DFT results

Compound	Symmetry	System	Method	Result	measured
TlNaCs2H6	Fm-3m	-	r2SCAN	formation energy from the elements -0.05 eV atom⁻¹	-
B1 ScAs	-	compare: elements	LDA	computed Kohn–Sham gap in the local-density approximation (LDA) 0.00 eV	band gap = 0 eV (metallic, no gap)
Al3AuPt	P3m1	-	r2SCAN+rVV10	average volume per atom 16.5 Å^3/atom	-
FeCuCl6	P2/c	-	r2SCAN+rVV10	theoretical density 3.08 g cm⁻³; energy relative to competing phases 31 meV per atom; cohesive energy Ec 2.99 eV atom⁻¹	-
Hg2SO4	P2/c	-	r2SCAN+rVV10	theoretical density 7.20 g cm⁻³; energy relative to competing phases -59 meV per atom; cohesive energy Ec 3.36 eV atom⁻¹	-
VNaCs2Cl6	Fm-3m	-	r2SCAN+rVV10	theoretical density 3.41 g cm⁻³; energy relative to competing phases -18 meV per atom; cohesive energy Ec 3.68 eV atom⁻¹	-
C5H2NCl5	Cm	spin-paired calculation	r2SCAN+D4	theoretical density 1.74 g cm⁻³	-
Pd3Sr2O8	R-3m	-	PBE	net spin moment 0.00 μB/atom	-
GaNiNb	Cmcm	-	r2SCAN	max. atomic moment 0.43 μ_B; μ_0M_s 0.24 T; Fermi-level spin polarization magnitude 27 %; energy change from FM to the most stable non-FM ordering 7 meV per magnetic atom	-
Pt4MgYB4	C2	-	r2SCAN	theoretical density 11.08 g cm⁻³; cohesive energy Ec 5.95 eV atom⁻¹; total DOS at the Fermi energy 0.31 per eV per atom	-
V5Se4	I4/m	spin-paired calculation	r2SCAN	theoretical density 6.61 g cm⁻³; cohesive energy Ec 4.45 eV atom⁻¹; total DOS at the Fermi energy 0.726 per eV per atom	-
FeLi2O3	P-1	-	PBEsol+DMFT at 600 K	relative spectral weight of the magnetic ions at the poorer edge of that gap 40 %	-
AgCsS	P213	-	r2SCAN	formation energy from the elements -0.79 eV atom⁻¹	-
Fe3YSi2	P6/mmm	-	r2SCAN	net spin moment 0.00 μB/atom	-
NdRhAs	I41md	-	r2SCAN	average volume per atom 21.2 Å^3/atom	-
Tl2SnTe2	Cm	-	r2SCAN+rVV10	formation energy from the elements -0.30 eV atom⁻¹	-
ordered Cs0.5Na0.5CdI3	C2	-	HSE06	formation energy from the elements -1.05 eV atom⁻¹	-
Ac2O2Te	P-3m1	-	r2SCAN	theoretical density 8.12 g cm⁻³; energy relative to competing phases 119 meV per atom; cohesive energy Ec 6.16 eV atom⁻¹	-
MnCs3S4	C2/c	-	r2SCAN+rVV10	net spin moment 0.00 μB/atom	-
Os3Ni3W2	Pm	-	PBE	average volume per atom 13.4 Å^3/atom	-
NpLiF6	Fm-3m	-	r2SCAN	formation energy from the elements -3.50 eV atom⁻¹	-
TaO2	P21/c	-	r2SCAN	computed energy gap 0.00 eV	TaO2 (P42/mnm): band gap = 0.3 eV (film, spectroscopic ellipsometry)
Mo2KCl7	C2	-	r2SCAN	theoretical density 3.18 g cm⁻³; energy relative to competing phases 15 meV per atom; cohesive energy Ec 3.54 eV atom⁻¹	-
ZnAu2Mn	Fm-3m	-	PBE	computed energy gap 0.00 eV	-